Bi2 Mg1 O6 in P42/mnm, (0 0 1) surface plane, d_slab = 4.9 Å by PBEsol+D3(BJ) (remark: doubtful: the gap is so narrow that the bands may be crossed or inverted) -> theoretical minimum direct energy gap 0.325 eV; vs measured: bulk Bi2 Mg1 O6 (P42/mnm): band gap = 1.8 eV (powder, optical band gap)
Ag2 Ca1 S2 in P-3m1, (11-20) surface plane, d_slab = 6.2 Å by HSE06 hybrid DFT -> theoretical minimum direct energy gap 1.991 eV